Calculated properties

Formula	Space group	Case	Functional	Remark	Result	lab value
indium silver selenide (InAgSe2)	P2/m, #10	-	PBEsol	-	E_f -0.31 eV atom⁻¹	InAgSe2 (I-42d): formation enthalpy = -241.8 kJ/mol
calcium aluminum titanium oxide (CaAl2TiO6)	R-3, #148	-	PBEsol	-	C33 185.5 GPa; C44 37.06 GPa; Poisson's ratio (Hill) 0.267; polycrystalline longitudinal sound velocity 8.112 km/s; speed of sound (shear waves, polycrystal) 4.574 km/s; Debye temperature derived from elastic moduli 667.6 K	-
intermetallic TiRu2RhAl2	Cmmm, #65	-	HSE06	-	volume per atom 13.5 A^3/atom	-
intermetallic TiCr2	Fd-3m, #227	-1.5% isotropic strain within the (001) plane	OFR2	-	volume per atom 12.8 A^3/atom	unstrained TiCr2 (P63/mmc): volume = 14.05 Å³/atom (diffraction)
FeRu3Pt4	I4/mmm	-	MACE-MPA-0 (machine-learned potential)	not the ground state	speed of sound (shear waves, polycrystal) 2.916 km/s; Debye temperature derived from elastic moduli 396.5 K	-
chalcopyrite cadmium germanium arsenide	I-42d, #122	-1.5% uniaxial strain parallel to [110]	MACE-MPA-0+D3(BJ) (machine-learned potential)	without LO-TO splitting	maximum zone-center phonon frequency (no LO-TO splitting) 252 cm-1	CdGeAs2 (I-42d): highest zone-centre phonon = 274 cm⁻¹ (at room temperature, by Raman scattering, on a slice of an ingot)
Zr2Ta2CoIrSi4	C222, #21	-	LDA	-	DOS near EF (about ±0.2 eV) 0.951 states/eV per atom; degree of spin polarisation around EF -6.59 %; largest single-site spin moment (m_max) 0.667 Bohr magnetons	-
titanium tin tantalum sulfide (TiSnTaS6)	P3m1, #156	-	LDA	-	volume per atom 19.1 A^3/atom	-
Mg2Bi2S4BrCl	Cm	-	r2SCAN	-	static dielectric constant ε0 20.6	-
LaAlSeS	Pm, #6	-1.6% isotropic strain within the (001) plane	HSE06	-	maximum first-shell bond length around lanthanum 3.254 Å	-
Ti2Mo2S5Se3	P3m1, #156	shear strain of +2.25% between the [11-20] and [1-100] directions	r²SCAN+D3(BJ)	-	min. optical phonon freq. at Γ (imag. as negative) 16.46 cm-1	-
Ti2SSe2Te	P3m1, #156	-	rVV10	-	min. optical phonon freq. at Γ (imag. as negative) 27.08 cm-1	-
hafnium molybdenum carbide (Hf2MoC3)	P-3m1, #164	-	r2SCAN	-	ρλ product along [001] 30.16 10⁻¹⁶ Ω m²	-
normal spinel magnesium aluminate	-	-	r2SCAN	without LO-TO splitting	maximum zone-center phonon frequency (no LO-TO splitting) 776 cm-1	highest zone-centre phonon = 782 cm⁻¹ (cubic spinel, single crystal, Raman spectroscopy)
Cd2HgZnS4	R3m	-	PET-MAD-S 1.6 (machine-learned potential)	-	volume per atom 24.0 A^3/atom	-
Sn2Se3Te	P3m1	-	rev-vdW-DF2	-	E_f -0.24 eV atom⁻¹	-
intermetallic TaNbMoRh	F-43m, #216	-	PBEsol	-	volume per atom 15.9 A^3/atom	-
NdScSi	I4/mmm	-	PBEsol+U	-	magnetic moment 1.30 μ_B/atom	-
intermetallic HfPdAgIn	F-43m, #216	-	PBEsol	without LO-TO splitting	maximum zone-center phonon frequency (no LO-TO splitting) 147 cm-1	-
intermetallic AuAg2In	I4/mmm, #139	-	PET-OMAD-S (machine-learned potential)	-	E_f -0.11 eV atom⁻¹	-
strontium gallium aluminum sulfide (SrGaAlS4)	P4/nbm, #125	-	PBEsol	-	Debye temperature derived from elastic moduli 315.6 K	-
Hf4Ga2CN	P-3m1	-	HSE12s	-	calculated energy gap 0.00 eV	-
strontium magnesium oxide (SrMgO4)	C2, #5	-	vdW-DF2	-	E_f -2.06 eV atom⁻¹	-
niobium monosulfide	Cm, #8	-	LDA	-	DOS near EF (about ±0.2 eV) 0.337 states/eV per atom; mean Fermi speed 2.200 10⁵ m/s	-